1. BaSrTiSe4 (space group P21/m): hybrid DFT (HSE06) density 4.558 g/cm³, mean distance to the nearest neighbour 2.606 Å, lattice constant a 7.125 Å, lattice constant b 7.067 Å, lattice constant c 8.963 Å, β of the conventional cell 108.1 °
2. SnCu (space group Cmcm): WC density of states within about 0.2 eV of the Fermi level 0.337 states/eV per atom, mean Fermi velocity 10.87 10⁵ m/s
3. cubic ZrN, uniaxial [111] strain of -3%: DFT (r2SCAN) density of states within about 0.2 eV of the Fermi level 0.311 states/eV per atom, mean Fermi velocity 10.45 10⁵ m/s, Drude plasma energy (mean over directions) 8.839 eV, Drude plasma energy (in the basal plane) 8.818 eV, Drude plasma energy (along c) 8.883 eV, resistivity times mean free path, ρλ (mean over directions) 6.875 10⁻¹⁶ Ω m² [measured: ZrN (Fm-3m): plasma energy = 8.07 eV (at room temperature, by spectroscopic ellipsometry, on an epitaxial film), plasma energy = 7.35 eV (film, 295 K, Drude-Lorentz fit to published optical spectra), plasma energy = 7.66 eV (film, 295 K, Drude-Lorentz fit to published optical spectra)]
4. RuRh₂In₂Ga (space group I4/mmm): DFT (r2SCAN) density of states within about 0.4 eV of the Fermi level 0.351 states/eV per atom, highest zone-centre vibration of the computed cell 234.9 cm⁻¹, energy of mixing from RuRh2Ga3 and RuRh2In3 in the P4/mmm structure 41.46 meV/atom
5. ZnIn₂Se₄ (space group P4̄2m): HISS lowest optical phonon at the zone centre (negative if imaginary) 60.30 cm⁻¹
6. CoNiMn₂ (space group P4/mmm): vdW-DF-cx (remark: doubtful: it includes the strain energy of another functional's geometry) energy of mixing from NiMn and CoMn in the Pm-3m structure 5.647 meV/atom
7. TlCu₃SeS (space group C2/m): r2SCAN+SOC (remark: doubtful: it includes the strain energy of another functional's geometry) formation energy -0.24 eV per atom
8. CaCd₂Sb₂ (space group P3̄m1), pressure: 4 GPa: DFT (PBEsol) volume 25.8 Å³ per atom [measured: CaCd2Sb2 (P-3m1) at ambient pressure: volume = 28.44 Å³/atom (diffraction)]
9. In₂CCl₂ (space group P3̄m1): DFT (PBEsol) bulk modulus 21 GPa
10. CdHgZn₂Se₄ (space group P4̄2m): PBEsol+U computed band gap 0.40 eV
11. BaNiGa (space group P63/mmc): DFT (r2SCAN) formation energy -0.23 eV per atom
12. ε-TaN (space group P6̄2m), +1.6% biaxial strain parallel to (0001), zero out-of-plane strain: TM density of states within about 0.2 eV of the Fermi level 0.097 states/eV per atom, energy relative to the unstrained cell 13.21 meV/atom, mean in-plane stress, positive in tension 11.55 GPa
13. Sc4La3BiO12 (space group P1), +2% biaxial strain in the (001) plane: DFT (PBEsol) (remark: without LO-TO splitting) highest zone-center phonon frequency 662 cm⁻¹
14. Pb₇SnTe₈ (space group P4/mmm): DFT (r2SCAN) volume 34.6 Å³ per atom
15. SrGaP (space group P3m1): DFT (r2SCAN) volume 24.4 Å³ per atom
16. V₂PdAuS₄ (space group P3̄m1): DFT (PBEsol) formation energy -0.82 eV per atom
17. ordered Si₀.₅Ge₀.₅ (space group Imm2), -0.8% (001) biaxial strain: hybrid DFT (HSE06) computed band gap 0.54 eV [measured: Si0.5Ge0.5 (alloy, amorphous): optical gap = 1.45 eV (film, hydrogenated a-Si,Ge:H, about 50 at.% Ge, glow discharge, Tauc plot)]
18. ordered ZnSe₀.₈Te₀.₂ (space group I4̄m2): DFT (PBEsol) computed band gap 0.99 eV
19. ZrScRh₁₀ (space group C2/m), uniaxial [100] strain of -2.25%: DFT (r2SCAN) (remark: without LO-TO splitting) highest zone-center phonon frequency 254 cm⁻¹
20. AgLaTe₂ (space group R3̄m): DFT (PBEsol) hole mass (harmonic mean over directions) 0.449 m_e, shear modulus (Hill average) 12.74 GPa, Young's modulus (Hill average) 35.34 GPa, elastic constant C11 81.28 GPa, elastic constant C12 46.06 GPa
21. HfAuCu (space group P4/nmm): PET-OMat-S (machine-learned potential) elastic constant C44 34.67 GPa, Poisson's ratio (Hill average) 0.385
22. Y₂ZnGeO₆ (space group R3̄): DFT (PBEsol) lowest optical phonon at the zone centre (negative if imaginary) 97.41 cm⁻¹, mean electronic relative permittivity 4.663, long-wavelength refractive index (mean over directions) 2.159, birefringence (extraordinary less ordinary index) -0.076
23. B19 MoRh: BEEF-vdW lowest optical phonon at the zone centre (negative if imaginary) 62.13 cm⁻¹
24. wolframite-type ScTaO₄, +1.5% (010) biaxial strain: HLE17 computed band gap 3.86 eV
25. Sb₂SO₆ (space group C2/c), -2.25% biaxial strain parallel to (010), zero out-of-plane strain: mBEEF computed band gap 3.47 eV
26. Mg₂Zn₃CdSe₄Te₂ (space group Cm): DFT (PBEsol) formation energy -0.66 eV per atom
27. Ba2SeTe (space group P4/mmm): hybrid DFT (HSE06) computed smallest direct gap 2.520 eV
28. Ga₂SiS (space group I4̄2d): hybrid DFT (HSE06) computed smallest direct gap 2.269 eV
29. HgSb2Se2Cl2 (space group C2/m): DFT (PBEsol) (remark: doubtful) mean electronic relative permittivity 11.40, long-wavelength refractive index (mean over directions) 3.377
30. CsKLi₂ZrS₄ (space group P2): DD-RSH-CAM computed band gap 5.21 eV
31. SrYAl₂Ga₂ (space group Imm2): SevenNet-l3i5 (machine-learned potential) bulk modulus 63 GPa
32. Ca₂LaSc (space group P4mm): r2SCAN+D3(BJ) volume 35.7 Å³ per atom